DFT results

| crystal | space group | case | experimental value | functional | remark | average volume per atom [Å3/atom] |
|---|---|---|---|---|---|---|
| Cd2Ca3Sb4 | C2/m | - | - | DFT-PBEsol | - | 27 |
| GeF4 | I-43m | at 2 GPa | GeF4 (I-43m) at ambient pressure: volume 16.50 Å³/atom (diffraction) | r2SCAN+rVV10+SOC | - | 13 |
| Zn3MgS2Se2 | Pm | - | - | PBEsol+U | - | 21 |
| LiNaS2 | P-6m2 | - | - | BEEF-vdW | - | 21 |
| Ga2InBSb4 | Pm | - | - | HISS | - | 27 |
| V2MoRu | P4/mmm | - | - | DFT-r2SCAN | - | 14 |
| AlTiHf2C4 | Pmmm | - | - | DFT-PBEsol | - | 11 |
| ZrCo2Ge2 | I4/mmm | (110) in-plane biaxial strain of -0.8% | - | DFT-PBEsol | - | 14 |
| FeZr2 | Cmcm | - | FeZr2 (I4/mcm): volume 19.01 Å³/atom (diffraction) | HSE12s | doubtful: it relaxed to a cell whose proportions differ from the given one's by over 8% | 21 |
| NiFe2W | P4/mmm | - | - | DFT-r2SCAN | - | 12 |
| Al2GaNP2 | P3m1 | (0001) in-plane biaxial strain of -1% | - | DFT-HSE06 | - | 17 |
| CuZnAs | P63mc | - | - | DFT (LDA) | - | 17 |
| CuHg2AlS4 | I-42m | - | - | MACE-MPA-0 (machine-learned potential) | - | 23 |
| Al2GaAs2Sb | I-4m2 | - | - | PET-MAD-S 1.6 (machine-learned potential) | - | 25 |
| Mo2TaS2Se4 | P3m1 | - | - | r2SCAN+rVV10 | - | 20 |
| MgVO3 | Cmcm | - | MgVO3 (Cmmm): volume 13.88 Å³/atom (diffraction) | DFT-r2SCAN | - | 14 |
| Na3Rb2CsP2 | R-3m | - | - | MACE-MPA-0 (machine-learned potential) | - | 37 |
| In5P3As2 | Cm | at 2 GPa | - | MACE-MPA-0 (machine-learned potential) | - | 27 |
| GaScCO | P63mc | - | - | DFT-PBEsol | - | 12 |
| Mo2Ti3 | I4/mmm | - | - | DFT-HSE06 | - | 16 |
| Al2NiCo | P4/mmm | - | - | SevenNet-0 (machine-learned potential) | - | 12 |
| Bi2TaNbO8 | P2 | - | - | DFT-PBEsol | - | 13 |
| IO2F | Cc | - | - | optB88-vdW | - | 15 |
| Cu3AgIr | Cm | (001) in-plane biaxial strain of +2.4% | - | DFT-PBEsol | - | 13 |